Simulation summary

| crystal | symmetry | case | theory | atomic volume [Å^3/atom] | experiment |
|---|---|---|---|---|---|
| rock-salt CaO | Fm-3m | - | revPBE+D3(BJ) | 14 | volume = 13.92 Å³/atom (298 K, diffraction) |
| TaVSe5 | I4mm | - | PBEsol | 36 | - |
| 24R-silicon carbide | - | biaxially strained by +3% in the (0001) plane | MEAM (force field) | 11 | unstrained SiC (24-layer polytype, R3m): volume = 10.37 Å³/atom (diffraction) |
| CuZnS2 | Pmc21 | -0.75% uniaxial strain along [100] | PET-OMAD-S (machine-learned potential) | 18 | - |
| rhombohedral SrAg2ZrSn2 | R3m, #160 | biaxially strained by +0.8% in the (0001) plane | PBEsol | 25 | - |
| tetragonal tungsten triselenide | P4/nmm, #129 | - | PET-OMAD-S (machine-learned potential) | 32 | - |
| monoclinic HfFe5Sn2Ge2 | Cm, #8 | - | PBE | 16 | - |
| cubic tungsten | Im-3m, #229 | biaxially strained by -4.5% in the (001) plane | PBE | 15 | unstrained W (Im-3m): volume = 15.85 Å³/atom (298 K, diffraction) |
| K2PNO6 | Pm | - | AM05 | 18 | - |
| CoCu | R-3m | at 10 GPa | PBEsol | 10 | - |
| tetragonal CrNbN2 | P4/mmm, #123 | - | PBE | 10 | - |
| rhombohedral ordered AlSb0.5As0.5 | R3m, #160 | biaxially strained by -1.6% in the (0001) plane | PBE | 26 | - |
| rhombohedral AuAgBr2 | R3m, #160 | - | PET-MAD-S 1.6 (machine-learned potential) | 30 | - |
| Th2N2BrCl | P21/m | +1.5% biaxial strain in the (001) plane | r²SCAN+rVV10 | 21 | - |
| tetragonal ordered Zr0.5Ti0.5N | P4/mmm, #123 | -1.5% strain applied along the [001] axis | PBEsol | 11 | - |
| cubic Cs2CuYBr6 | Fm-3m, #225 | - | r²SCAN+SOC | 33 | - |